First-principles data

Formula  Symmetry  System  Functional  Remark  Result  experimental value
ordered ZrSe₁.₅S₀.₅  Cm, no. 8  -  HSE06@PBE  -  computed bandgap 0.90 eV  -
LaScFe₂O₆  R32, no. 155  -  PET-OMat-S (machine-learned potential)  -  atomic volume 11.8 Å^3/atom  -
Lu₂YSc₃O₉  P3m1, no. 156  +3% biaxial strain in the (0001) plane, other dimensions held  HSE06 hybrid DFT  -  computed bandgap 4.92 eV  -
ZnSi₂O₅  Cmcm, no. 63  -  DFT (PBEsol)  -  E_f -2.35 eV/atom  -
Ba₂ZrTiO₆  Fm3̄m, no. 225  +0.5% uniaxial strain along [110]  PET-OMat-S+D3(BJ) (machine-learned potential)  without LO-TO splitting  highest phonon wavenumber at q = 0 (without LO–TO splitting) 763 1/cm  -
LaYGa2O6  R32  -  MACE-MPA-0 (machine-learned potential)  -  E_f -2.81 eV/atom  -
Pb₂HfTiO₆  P4mm, no. 99  -  DFT (PBEsol)  -  lowest optical-branch frequency at the BZ center (negative for an imaginary mode) 38.45 1/cm; relative permittivity εr (electronic contribution, averaged over directions) 6.560; static refractive index n(0) averaged over directions 2.561; birefringence (ne − no) -0.082  -
VSnSe₄  P2/m, no. 10  on the lattice of VSnS4  PBE+D3(BJ)  -  average nearest-neighbor distance 2.489 Å; mean distance d_avg of the 3 nearest atoms from the Se site 2.557 Å  -
GaAlAsP  I2₁2₁2₁, no. 24  -  r2SCAN meta-GGA  -  density ρ 3.904 g/cc; average nearest-neighbor distance 2.390 Å; a 5.568 Å; lattice parameter b 5.569 Å; cell length c 11.12 Å; mean distance d_avg of the 4 nearest atoms from the P site 2.372 Å  -
Pt3SSe5  P3m1  -  r²SCAN+rVV10  -  density of states within about 0.2 eV of the Fermi energy 0.170 states/eV per atom  -
MnFeGa  P63/mmc  -  MACE-MPA-0 (machine-learned potential)  -  E_f -0.08 eV/atom  -
SmLa₂Co₁₁  Immm, no. 71  -  DFT (PBE)  -  atomic volume 16.2 Å^3/atom  -
BaSrFeBiO₆  F4̄3m, no. 216  +3.6% biaxial strain in the (001) plane, other dimensions held  MACE-MPA-0 (machine-learned potential)  not the ground state  elastic strain energy 29.09 meV atom⁻¹; average in-plane stress (tensile positive) 8.101 GPa  -
Sr₂HfRuO₆  P4/mbm, no. 127  -  DFT (PBE)  -  density of states within about 0.4 eV of the Fermi energy 0.261 states/eV per atom; degree of spin polarisation around EF -46.27 %; maximum local spin moment 1.395 Bohr magnetons; E − E(I4/m ordering) 8.059 meV atom⁻¹  -
CaHgC₂O₆  R3̄, no. 148  -  DFT (PBEsol)  -  average electron effective mass 0.91 mₑ  -
SnZnO₂  P4̄m2, no. 115  -  DFT (PBE)  -  E_f -1.14 eV/atom  -
RuCoNiSi₆  Imm2, no. 44  at 4 GPa  DFT (PBEsol)  -  a 3.756 Å; lattice parameter b 5.527 Å; cell length c 11.42 Å; density ρ 5.427 g/cc; average nearest-neighbor distance 2.308 Å; shortest Ni–neighbor distance in the first coordination shell 2.314 Å  -
WS₂  P6₃/mmc, no. 194  at 1 GPa  PBE+D3(BJ)  -  lowest optical-branch frequency at the BZ center (negative for an imaginary mode) 33.40 1/cm; relative permittivity εr (electronic contribution, averaged over directions) 11.86  WS2 (3R, R3m) at ambient pressure: electronic permittivity 19 (in the basal plane, 298 K, derived from reflectance at 0.83 um)
Ni₃Pt  Pm3̄m, no. 221  on the lattice of Ni3Fe  DFT (PBE)  -  density of states within about 0.2 eV of the Fermi energy 1.471 states/eV per atom; degree of spin polarisation around EF -66.20 %; maximum local spin moment 0.698 Bohr magnetons  -
NbTiSi₂  Cmmm, no. 65  -  DFT-LDA  doubtful  mean magnitude of the group velocity on the Fermi surface 4.175 10⁵ m/s  -
B₂NP  Cmm2, no. 35  at 2 GPa  PBEsol0  -  computed bandgap 1.57 eV  -
ZrGeO₄  P4/nbm, no. 125  -  DFT (PBEsol)  without LO-TO splitting  highest phonon wavenumber at q = 0 (without LO–TO splitting) 776 1/cm  ZrGeO4 (I41/a): highest zone-centre phonon 802 cm⁻¹ (powder, Raman spectroscopy)
WTaSe₃Te  P3m1, no. 156  -1.2% biaxial strain in the (0001) plane  rev-vdW-DF2  -  density of states within about 0.2 eV of the Fermi energy 0.480 states/eV per atom; elastic strain energy 4.244 meV atom⁻¹; average in-plane stress (tensile positive) -2.416 GPa  -
zincblende Si₀.₅Ge₀.₅  -  -2% uniaxial strain along [111]  DFT (PBEsol)  -  elastic strain energy 4.415 meV atom⁻¹; applied uniaxial stress (σ > 0 for tension) -3.269 GPa  -